Calculated properties

[GGA-PBEsol] hexagonal Zr4AuSnC2 [P-6m2, no. 187] (remark: without LO-TO splitting): maximum zone-center phonon frequency (no LO-TO splitting) = 556 cm-1
[HSE] LiTaF6 [Fm-3m]: calculated minimum direct energy gap = 8.550 eV
[GGA-PBEsol] IrRhZnSn [F-43m], on the lattice of IrRhZnGa: average DOS within approximately ±0.2 eV of the Fermi level = 0.471 states/eV per atom, average vF = 4.256 10⁵ m/s, Drude plasma energy ħω_p averaged over directions = 5.365 eV, mean ρ0 × λ over crystal directions = 13.39 10⁻¹⁶ Ω m²
[HISS] B11 TiAg [P4/nmm, no. 129], +0.8% [110] uniaxial strain: calculated bandgap = 0.00 eV
[GGA-PBEsol] trigonal LuSnSbO6 [P312, no. 149]: heat of formation = -2.17 eV/atom
[MACE-MPA-0 (machine-learned potential)] cubic BaZn [Pm-3m, no. 221]: average volume per atom = 34.6 A^3/atom
[r²SCAN] fluorite-type PtGa2 [Fm-3m, no. 225], -1% [001] uniaxial strain: electrical resistivity at 300 K = 11.0 μΩ·cm [expt.: unstrained PtGa2 (Fm-3m): resistivity = 19.05 μΩ cm (single crystal, 293 K, four-probe)]
[HSE03] Mg6AgSn [P4/mmm] (remark: doubtful): average DOS within approximately ±0.2 eV of the Fermi level = 0.382 states/eV per atom
[r²SCAN] rhombohedral ordered Zr0.25Ti0.75S2 [R-3m, no. 166] (remark: without LO-TO splitting): maximum zone-center phonon frequency (no LO-TO splitting) = 373 cm-1
[HSE] monoclinic ZnInGaSnN4 [Pm, no. 6]: calculated bandgap = 0.66 eV
[MACE-MPA-0 (machine-learned potential)] tetragonal LaSc2In [P4/mmm, no. 123] (remark: without LO-TO splitting): maximum zone-center phonon frequency (no LO-TO splitting) = 161 cm-1
[r²SCAN] tetragonal NbCu2Ag [P4/mmm, no. 123]: basal-plane resistivity scaling figure of merit (ρ0λ) = 7.122 10⁻¹⁶ Ω m², product of resistivity and electron mean free path along the c direction = 13.89 10⁻¹⁶ Ω m²
[GGA-PBEsol] orthorhombic ordered ScSb0.2As0.8 [Immm, no. 71]: average volume per atom = 20.7 A^3/atom
[PBEsol0] cubic Pb2AlNbO6 [Fm-3m, no. 225]: calculated bandgap = 4.61 eV
[r²SCAN+rVV10] trigonal TiMo3Se2Te6 [P3m1, no. 156], -1% [1-100] uniaxial strain: average transverse strain = 0.236 %
[MACE-MPA-0 (machine-learned potential)] AgCu2AsO4 [I-42m] (remark: doubtful: it relaxed to a cell whose proportions differ from the given one's by over 8%): heat of formation = -0.77 eV/atom
[r²SCAN] NbWGe2Si2 [C2/m]: electrical resistivity at 300 K = 17.0 μΩ·cm
[GGA-PBEsol] rhombohedral RbLi2SbBr6 [R-3, no. 148], (0001)-plane biaxial strain: +1.6%: lowest zone-centre optic mode frequency (negative when imaginary) = 39.36 cm-1
[HSE] rhombohedral BaSrBiSbO6 [R3, no. 146] (remark: without LO-TO splitting): maximum zone-center phonon frequency (no LO-TO splitting) = 696 cm-1
[HSE] orthorhombic Ag3PS4 [Pmn21, no. 31]: average volume per atom = 22.0 A^3/atom [expt.: volume = 21.32 Å³/atom (diffraction)]
[GGA-PBEsol] hexagonal SrAg5 [P6/mmm, no. 191], (11-20)-plane biaxial strain: +3% (remark: doubtful): strain energy Es = 13.10 meV atom⁻¹
[HSE] tetragonal Ir3Pb2Al [P4/mmm, no. 123], with the lattice vectors of Ir3Ga2Al: lowest zone-centre optic mode frequency (negative when imaginary) = 88.82 cm-1
[GGA-PBEsol] monoclinic Al5NPAs3 [Cm, no. 8] (remark: doubtful): effective mass of electrons = 0.40 m_e
[optB88-vdW] rhombohedral MgAl4As4Se [R3m, no. 160]: directionally averaged hole effective mass (harmonic mean) = 0.319 m_e
[r²SCAN] Mg3HgTe4 [Cmmm]: average volume per atom = 27.2 A^3/atom
[vdW-DF2] tetragonal ZrIn2Ga [I4/mmm, no. 139]: average DOS within approximately ±0.2 eV of the Fermi level = 0.362 states/eV per atom, average vF = 6.330 10⁵ m/s
[GGA-PBEsol] Rb3KTe2 [P-4m2]: heat of formation = -0.99 eV/atom
[HSE] tetragonal BaCuGa3 [I4mm, no. 107], with the lattice vectors of BaCuSn3: calculated bandgap = 0.00 eV
[r²SCAN] trigonal AlB2P3 [P3m1, no. 156], -0.75% [0001] uniaxial strain: lowest zone-centre optic mode frequency (negative when imaginary) = 122.3 cm-1
[HSE12] trigonal Mg2Pd3Sb [P-3m1, no. 164]: average volume per atom = 16.5 A^3/atom
[DD-RSH-CAM] orthorhombic ordered Mg0.25Cd0.75Se0.25Te0.75 [Pmm2, no. 25]: calculated minimum direct energy gap = 2.093 eV
[HSE] purple plague (AuAl2) [Fm-3m, no. 225], (111)-plane biaxial strain: -0.5% (remark: without LO-TO splitting): maximum zone-center phonon frequency (no LO-TO splitting) = 262 cm-1